Computed values

## potassium sodium niobium oxide KNaNb<sub>2</sub>O<sub>6</sub> (No. 146)
r²SCAN results
highest vibration at Γ, without the longitudinal shift: 921 cm⁻¹
strongest Raman line between 120 and 400 cm⁻¹: 227 cm⁻¹
scattering efficiency of the strongest Raman line between 120 and 400 cm⁻¹: 2791.7 10⁻⁹ per cm and steradian
scattering efficiency of all the Raman lines between 120 and 400 cm⁻¹, longitudinal ones aside: 6078.3 10⁻⁹ per cm and steradian
share of the strongest Raman line between 120 and 400 cm⁻¹ in the spectrum's area: 31 %

## PbSeF<sub>6</sub> (No. 148)
r²SCAN results
highest vibration at Γ, without the longitudinal shift: 544 cm⁻¹

## Li6CaCu (P4/mmm)
r²SCAN results
highest vibration at Γ, without the longitudinal shift: 401 cm⁻¹
lowest optical vibration: 55 cm⁻¹
frequency of Ca in step with its own copies: 87 cm⁻¹

## orthorhombic SiS2 (Ibam)
r²SCAN results
highest vibration at Γ, without the longitudinal shift: 623 cm⁻¹
strongest Raman line between 120 and 400 cm⁻¹: 132 cm⁻¹
scattering efficiency of the strongest Raman line between 120 and 400 cm⁻¹: 239.8 10⁻⁹ per cm and steradian
scattering efficiency of all the Raman lines between 120 and 400 cm⁻¹, longitudinal ones aside: 403.0 10⁻⁹ per cm and steradian
share of the strongest Raman line between 120 and 400 cm⁻¹ in the spectrum's area: 25 %
lab value: highest zone-centre phonon 630 cm⁻¹ (bulk chain structure of edge-sharing tetrahedra, Raman)

## magnesium aluminum silicide MgAlSi (No. 62)
r²SCAN results
highest vibration at Γ, without the longitudinal shift: 360 cm⁻¹
lowest optical vibration: 126 cm⁻¹
root-mean-square frequency of the vibrations: 235 cm⁻¹

## BiOF (No. 62)
r²SCAN+rVV10 results
highest vibration at Γ, without the longitudinal shift: 516 cm⁻¹
strongest Raman line between 120 and 400 cm⁻¹: 220 cm⁻¹
scattering efficiency of the strongest Raman line between 120 and 400 cm⁻¹: 601.8 10⁻⁹ per cm and steradian
scattering efficiency of all the Raman lines between 120 and 400 cm⁻¹, longitudinal ones aside: 1290.4 10⁻⁹ per cm and steradian
share of the strongest Raman line between 120 and 400 cm⁻¹ in the spectrum's area: 42 %

## ordered Mg<sub>0.5</sub>Zn<sub>0.5</sub>S (No. 122)
r²SCAN results
highest vibration at Γ, without the longitudinal shift: 356 cm⁻¹
strongest Raman line between 120 and 400 cm⁻¹: 146 cm⁻¹
scattering efficiency of the strongest Raman line between 120 and 400 cm⁻¹: 18.6 10⁻⁹ per cm and steradian
scattering efficiency of all the Raman lines between 120 and 400 cm⁻¹, longitudinal ones aside: 44.5 10⁻⁹ per cm and steradian
share of the strongest Raman line between 120 and 400 cm⁻¹ in the spectrum's area: 40 %

## Y2Pb5Sn (P4/mmm)
r²SCAN results
highest vibration at Γ, without the longitudinal shift: 126 cm⁻¹
lowest optical vibration: -13 cm⁻¹

## Sr-Ga-Sn compound SrGa<sub>3</sub>Sn (No. 107)
r²SCAN results
highest vibration at Γ, without the longitudinal shift: 195 cm⁻¹
lowest optical vibration: 50 cm⁻¹
frequency of Sr in step with its own copies: 75 cm⁻¹

## KNO3 (R3m)
r²SCAN results
highest vibration at Γ, without the longitudinal shift: 1373 cm⁻¹
strongest Raman line between 120 and 400 cm⁻¹: 138 cm⁻¹
scattering efficiency of the strongest Raman line between 120 and 400 cm⁻¹: 147.7 10⁻⁹ per cm and steradian
scattering efficiency of all the Raman lines between 120 and 400 cm⁻¹, longitudinal ones aside: 188.5 10⁻⁹ per cm and steradian
share of the strongest Raman line between 120 and 400 cm⁻¹ in the spectrum's area: 57 %

## RbK(N3)2 (P4/nbm)
r²SCAN results
highest vibration at Γ, without the longitudinal shift: 2118 cm⁻¹
strongest Raman line between 700 and 1400 cm⁻¹: 1366 cm⁻¹
scattering efficiency of the strongest Raman line between 700 and 1400 cm⁻¹: 62.7 10⁻⁹ per cm and steradian
scattering efficiency of all the Raman lines between 700 and 1400 cm⁻¹, longitudinal ones aside: 87.1 10⁻⁹ per cm and steradian
share of the strongest Raman line between 700 and 1400 cm⁻¹ in the spectrum's area: 7 %

## tantalum tungsten hydride Ta<sub>2</sub>WH<sub>2</sub> (No. 139)
r²SCAN results
highest vibration at Γ, without the longitudinal shift: 1270 cm⁻¹
lowest optical vibration: 123 cm⁻¹
frequency of H in step with its own copies: 1191 cm⁻¹

## rubidium copper vanadium sulfide RbCu<sub>2</sub>VS<sub>4</sub> (No. 40)
r²SCAN results
highest vibration at Γ, without the longitudinal shift: 484 cm⁻¹
frequency of the strongest Raman line: 401 cm⁻¹
scattering efficiency of the strongest Raman line above 50 cm⁻¹: 1769.0 10⁻⁹ per cm and steradian
scattering efficiency of all the Raman lines above 50 cm⁻¹, longitudinal ones aside: 5053.0 10⁻⁹ per cm and steradian
share of the strongest Raman line in the area of all above 50 cm⁻¹, longitudinal ones aside: 35 %

## RbTaO3 (R3m)
r²SCAN results
highest vibration at Γ, without the longitudinal shift: 535 cm⁻¹
scattering efficiency of the strongest Raman line between 120 and 400 cm⁻¹: 1984.0 10⁻⁹ per cm and steradian
scattering efficiency of all the Raman lines between 120 and 400 cm⁻¹, longitudinal ones aside: 6342.5 10⁻⁹ per cm and steradian
share of the strongest Raman line between 120 and 400 cm⁻¹ in the spectrum's area: 27 %

## potassium silver phosphide KAg<sub>2</sub>P<sub>4</sub> (No. 139)
r²SCAN results
highest vibration at Γ, without the longitudinal shift: 496 cm⁻¹
lowest optical vibration: 55 cm⁻¹
frequency of K in step with its own copies: 84 cm⁻¹

## calcium scandium osmium hydride CaScOsH<sub>6</sub> (No. 216)
r²SCAN results
highest vibration at Γ, without the longitudinal shift: 1920 cm⁻¹
lowest optical vibration: 144 cm⁻¹
frequency of H in step with its own copies: 1185 cm⁻¹

## GaRa<sub>2</sub>PN<sub>4</sub> (No. 82)
r²SCAN results
highest vibration at Γ, without the longitudinal shift: 910 cm⁻¹
frequency of the strongest infrared line: 836 cm⁻¹
share of the strongest infrared line in the strength of all: 36 %
strength of the strongest infrared line: 3744 km/mol per formula unit
strength per volume of all the infrared lines: 82.63 km/mol per Å³

## Sr-Hg compound SrHg<sub>5</sub> (No. 191)
r²SCAN results
highest vibration at Γ, without the longitudinal shift: 128 cm⁻¹
lowest optical vibration: -41 cm⁻¹

## TlClO<sub>3</sub> (No. 160)
r²SCAN results
highest vibration at Γ, without the longitudinal shift: 929 cm⁻¹
strongest Raman line between 120 and 400 cm⁻¹: 141 cm⁻¹
scattering efficiency of the strongest Raman line between 120 and 400 cm⁻¹: 135.6 10⁻⁹ per cm and steradian
scattering efficiency of all the Raman lines between 120 and 400 cm⁻¹, longitudinal ones aside: 135.6 10⁻⁹ per cm and steradian
share of the strongest Raman line between 120 and 400 cm⁻¹ in the spectrum's area: 23 %

## LiSrF3 (Pm-3m)
r²SCAN+rVV10 results
highest vibration at Γ, without the longitudinal shift: 508 cm⁻¹
share of the strongest infrared line in the strength of all: 49 %
strength of the strongest infrared line: 633 km/mol per formula unit
strength per volume of all the infrared lines: 23.50 km/mol per Å³

## KAu4In4 (I4/m)
r²SCAN+rVV10 results
highest vibration at Γ, without the longitudinal shift: 186 cm⁻¹
lowest optical vibration: -26 cm⁻¹

## LuH<sub>6</sub>P<sub>3</sub>O<sub>6</sub> (No. 148)
r²SCAN results
highest vibration at Γ, without the longitudinal shift: 2487 cm⁻¹
strongest Raman line between 700 and 1400 cm⁻¹: 1087 cm⁻¹
scattering efficiency of the strongest Raman line between 700 and 1400 cm⁻¹: 81.5 10⁻⁹ per cm and steradian
scattering efficiency of all the Raman lines between 700 and 1400 cm⁻¹, longitudinal ones aside: 192.5 10⁻⁹ per cm and steradian
share of the strongest Raman line between 700 and 1400 cm⁻¹ in the spectrum's area: 14 %

## lithium calcium palladium hydride LiCaPdH<sub>3</sub> (No. 194)
r²SCAN results
highest vibration at Γ, without the longitudinal shift: 1724 cm⁻¹
frequency of the strongest infrared line: 1525 cm⁻¹
share of the strongest infrared line in the strength of all: 38 %
strength of the strongest infrared line: 1598 km/mol per formula unit
strength per volume of all the infrared lines: 60.08 km/mol per Å³

## yttrium selenide Y<sub>2</sub>Se<sub>3</sub> (No. 63)
r²SCAN+D4 results
highest vibration at Γ, without the longitudinal shift: 222 cm⁻¹
frequency of the strongest Raman line: 181 cm⁻¹
share of the strongest Raman line in the spectrum's area: 42 %